DFT results

At the LAK level, SrBe2P2 (I4/mmm) shows a theoretical band-gap energy of 1.19 eV. According to r2SCAN, the (110) surface of Cs2CoF5 (Cmmm) has a surface energy per unit area of 0.22 J m⁻². At the r2SCAN level, the (111) surface of Dy4NiAl (F-43m, #216) (spin-restricted) shows a surface energy per unit area of 1.21 J m⁻². According to r2SCAN+rVV10, CuMg2V2O8 (P2_1/c, #14) has a modulus of rigidity of 63 GPa and an elastic modulus of 160 GPa. At the r2SCAN level, Fe2Co2Ge (R-3m, #166) shows a V/N of 11.5 Å3/atom. At the HSE06 level, LaZrTa3O11 (C2, #5) shows a theoretical minimum direct band gap of 5.07 eV and a theoretical band gap including spin-orbit coupling of 4.85 eV. At the r2SCAN level, Nb3Fe8Al (P3m1, #156) shows a net magnetic moment μ of 0.00 μB per atom. At the r2SCAN+DMFT at 600 K with J = 0 eV and a fixed double counting level, AuCd-type MoIr (j: 0.0, double counting: fixed, bands: r2scan, kelvin: 600) shows a magnetic-ion contribution to the states at the poorer edge of the DMFT gap (0 if there is no gap or a wide band sets it) of 0.00 %. According to HSE06, Hf2MoO6 (P-1) has a theoretical band-gap energy of 1.93 eV. At the r2SCAN level, the (100) surface of Zr4Zn2O (C2/m, #12) shows a WF of 3.86 eV. According to PBEsol+DMFT at 600 K with a fixed double counting, Mn5B3 (I4/mcm, #140) has a magnetic-ion contribution to the states at the poorer edge of the DMFT gap (0 if there is no gap or a wide band sets it) of 0.00 % and an average long-lived magnetic moment of the Mn atoms from DMFT of 1.16 μ_B. At the r2SCAN level, the (001) surface of RbAg3Te2 (C2/m) shows a surface energy per unit area of 0.22 J m⁻². According to r2SCAN+rVV10, the (100) surface of Li5Hf3Se8 (P4332) has a WF of 3.77 eV. According to r2SCAN, ZrTa2N (P4/nmm, #129) has a shear strain corresponding to the ideal shear strength of 30 % and a (001)[100] ideal shear strength of 19.68 GPa. According to r2SCAN+DMFT at 600 K with a fixed double counting, paramagnetic, Mn4Fe2Ga3 (I4/mmm, #139) (double counting: fixed, bands: r2scan, kelvin: 600) has a gap in the paramagnetic DMFT spectral function of 0.0 eV, a maximum persistent local moment μ_loc (one Cartesian component, paramagnetic DMFT) of 3.03 μ_B and a largest DMFT instantaneous on-site magnetic moment (z component) of 3.32 μ_B. At the r2SCAN level, Fe13Ge2 (C2/m) shows a V/N of 11.9 Å3/atom. At the spin-polarised G0W0 from HSE06 (with r2SCAN+U's spin-orbit coupling added) level, In2V2O7 (Cm, #8) (start: HSE06) shows an E_g (HSE06+G0W0+SOC) of 2.52 eV, a conduction band edge spin splitting (HSE06+G0W0 with SOC) of 0.35 eV and an offset of the lowest unoccupied d level above the conduction band edge from HSE06-based G₀W₀ including spin-orbit coupling of 0.00 eV. According to r2SCAN, Zn3Al2S6 (R3, #146) has a density of 3.22 g/cm³, an energy relative to the most stable decomposition products of 25 meV/atom and a cohesive energy per atom of 3.76 eV per atom. According to AFQMC on cohesion (against r2SCAN+rVV10), Ca2H3I (P-3m1, #164) has a change in cohesive energy on going from DFT to auxiliary-field QMC of -0.19 eV per atom. According to r2SCAN, YTiO3F (C2/m, #12) has a V/N of 13.6 Å3/atom. According to r2SCAN+U, norrishite (K0.5Li0.5MnSi2O6) has a net magnetic moment μ of 0.00 μB per atom. According to r2SCAN, Ti2AlB6 (P6/mmm, #191) has a K_0 of 234 GPa. According to r2SCAN, Ag2Au3 (P4/m) has a net magnetic moment μ of 0.00 μB per atom. At the r2SCAN level, Zr3NiO (Cmcm) shows a modulus of rigidity of 75 GPa and an elastic modulus of 194 GPa. According to the RPA on formation and cohesion (on r2SCAN's orbitals), Pd5Au2Sn (I4/mmm, #139) (remark: from white Sn) has an E_f (RPA) of -0.361 eV per atom. According to HSE06, Na2TeO4 (Pbcn) has a theoretical minimum direct band gap of 3.89 eV and a theoretical band gap including spin-orbit coupling of 3.90 eV. At the r2SCAN+rVV10 level, wurtzite LaN shows a V/N of 21.6 Å3/atom. Experimentally, LaN (Fm-3m) has a volume of 18.50 Å³/atom (diffraction). At the derived from diffusion Monte Carlo on cohesion (with LDA's fixed nodes) and from the RPA on formation and cohesion (on r2SCAN's orbitals) level, NaSbI4 (P2/c, #13) shows a cohesive-energy deficit in the random-phase approximation (RPA) of 0.14 eV per atom. According to r2SCAN, the (011) surface of Ca2NiIrO6 (P21/c) has a surface energy per unit area of 1.24 J m⁻². At the r2SCAN level, HfNi2B2 (I4/mmm, #139) shows a theoretical band-gap energy of 0.00 eV. At the r2SCAN level, the (010) surface of MnCoCuGe2 (Pmma, #51) shows a surface energy per unit area of 1.33 J m⁻². According to r2SCAN, Sc3ZnN (Imma, #74) has a theoretical band-gap energy of 0.00 eV.